| compound | symmetry | system | observed | method | result |
|---|---|---|---|---|---|
| Cd3Na2GeTe3Se3 | No. 1 | - | - | DFT-r2SCAN | net magnetic moment μ 0.00 Bohr magnetons per atom |
| ordered CaTe0.5Se0.5 | No. 166 | - | - | r²SCAN+rVV10 | ρ 4.14 g/cm^3; decomposition energy ΔEd (compound minus competing phases) 21 meV atom⁻¹; cohesive energy 4.52 eV per atom |
| α-Fe2O3 | - | - | volume 10.06 Å³/atom (diffraction) | r²SCAN+U | V/N 10.1 Å3/atom |
| WTe3O9 | No. 159 | - | - | r²SCAN+rVV10 | formation enthalpy -1.49 eV per atom |
| Zn2CdGe3As2P4 | No. 122 | - | - | DFT-r2SCAN | compression modulus 76 GPa |
| PdSr2Ba6 | No. 225 | - | - | r²SCAN+rVV10 | ρ 3.58 g/cm^3; cohesive energy 2.55 eV per atom; D(EF) 0.895 per eV per atom |
| TaAuCuAgTe4 | No. 156 | temperature: 300 | - | Boltzmann equation in PET-MAD, on a structure that the potential relaxed and DFT didn't | isotropic average of the lattice thermal conductivity κl at 300 K from MLP-based BTE calculations 1.11 W m⁻¹ K⁻¹; lattice thermal conductivity along the most conductive direction at 300 K from the Boltzmann transport equation with a machine-learned potential 1.14 W m⁻¹ K⁻¹; lowest directional lattice thermal conductivity at 300 K from the Boltzmann transport equation with a machine-learning interatomic potential 1.10 W m⁻¹ K⁻¹; κL anisotropy (max/min) at 300 K from the phonon BTE with an ML potential 1.04; orientation-averaged phonon thermal conductivity at 300 K excluding phonon-isotope scattering (BTE with MLIP force constants) 1.12 W m⁻¹ K⁻¹; average phonon broadening relative to mode frequency at 300 K from the BTE with a machine-learning force field 3.14 % |
| ScCm7Mo6O30 | R-3 | temperature: 300 | - | r²SCAN+U | r2SCAN+U BTE 4ph share of heat-carrying phonon scattering at T = 300 K 16.2 %; Λ50 (r2SCAN+U phonon BTE, 300 K) 8.7 nm |
| AlIn4Li2As3Se4 | No. 5 | - | - | TASK | TASK-calculated energy separation between the lowest direct gap and the fundamental gap 0.00 eV |
| Ti4TaN5 | I4/m | spin-orbit: if heavy | - | Eliashberg theory (on r²SCAN's linear response, with PBEsol's spin-orbit correction) | intrinsic coherence length ξ0 (r²SCAN, SOC-corrected where applicable) 30 nm; r2SCAN Fermi-surface spread of the superconducting gap Δk, including any spin-orbit correction 34 %; r2SCAN λ⟨ω²⟩ with spin-orbit correction where applied 1183 meV² |
| Ta2ZrHfO9 | No. 12 | - | - | Boltzmann equation in the hybrid HSE06 | wave-like tunneling fraction of κL at 300 K from the Boltzmann transport equation with HSE06 17.14 %; κ_lat anisotropy (most conductive over least conductive direction) at T = 300 K in HSE06 2.6; HSE06 lattice thermal conductivity along the least conductive direction at 300 K 2.55 W m⁻¹ K⁻¹; HSE06 average phonon linewidth-to-frequency ratio at 300 K 2.9 %; HSE06-BTE ⟨κl⟩ at 300 K 4.25 W m⁻¹ K⁻¹ |
| ordered Bi2Se2.5S0.5 | No. 11 | - | - | r²SCAN+rVV10 | shear modulus G 13 GPa; Young's modulus E 35 GPa |